{"compound": "Au3GaAlSb5", "space_group": "R3m", "method": "PET-OMAD-S (machine-learned potential)", "volume [Å³/atom]": 28.6}
{"compound": "LiScSn2O6", "space_group": "R3", "system": "-1.2% [0001] uniaxial strain", "method": "PET-OMat-S (machine-learned potential)", "volume [Å³/atom]": 11.8}
{"compound": "SrMgS2O8", "space_group": "R-3", "system": "(0001) in-plane biaxial strain of +1.5%", "method": "GGA-PBEsol", "volume [Å³/atom]": 11.9}
{"compound": "Cr3PtN", "space_group": "Pm-3m", "method": "TPSS", "remark": "not the ground state; doubtful", "volume [Å³/atom]": 11.1}
{"compound": "HfTi2GeO8", "space_group": "Imm2", "method": "r²SCAN", "volume [Å³/atom]": 10.7}
{"compound": "SrMgZn4", "space_group": "P6/mmm", "method": "r²SCAN", "volume [Å³/atom]": 20.5}
{"compound": "Ag2Ga2Te3S", "space_group": "C2", "method": "HSE", "volume [Å³/atom]": 28.4}
{"compound": "calcium pyroantimonate", "space_group": "C2/m", "experimental value": "Ca2Sb2O7 (Fd-3m): volume 12.27 Å³/atom (diffraction)", "method": "LDA", "volume [Å³/atom]": 15.6}
{"compound": "Lu3ScB8", "space_group": "P6/mmm", "system": "(11-20) in-plane biaxial strain of +1%", "method": "r²SCAN", "volume [Å³/atom]": 11.0}
{"compound": "ZrAgZnIn", "space_group": "P4mm", "method": "HISS", "volume [Å³/atom]": 18.9}
{"compound": "Rb2CaCl2I2", "space_group": "I4/mmm", "method": "GGA-PBEsol", "volume [Å³/atom]": 37.1}
{"compound": "Mo4RhPt3", "space_group": "Amm2", "method": "PET-OMat-S (machine-learned potential)", "volume [Å³/atom]": 15.2}
{"compound": "Ta2Pt", "space_group": "P4/nmm", "method": "r²SCAN", "volume [Å³/atom]": 17.1}
{"compound": "Ta4Nb2V", "space_group": "Cmmm", "method": "PET-OMAD-S (machine-learned potential)", "volume [Å³/atom]": 17.2}
{"compound": "HfNbMo2C4", "space_group": "Pmm2", "method": "SOGGA11", "volume [Å³/atom]": 11.1}
{"compound": "BiNbO4", "space_group": "C2/c", "system": "+1% biaxial strain in the (001) plane", "experimental value": "unstrained BiNbO4 (P-1): volume 13.55 Å³/atom (diffraction)", "method": "MACE-MPA-0 (machine-learned potential)", "volume [Å³/atom]": 13.7}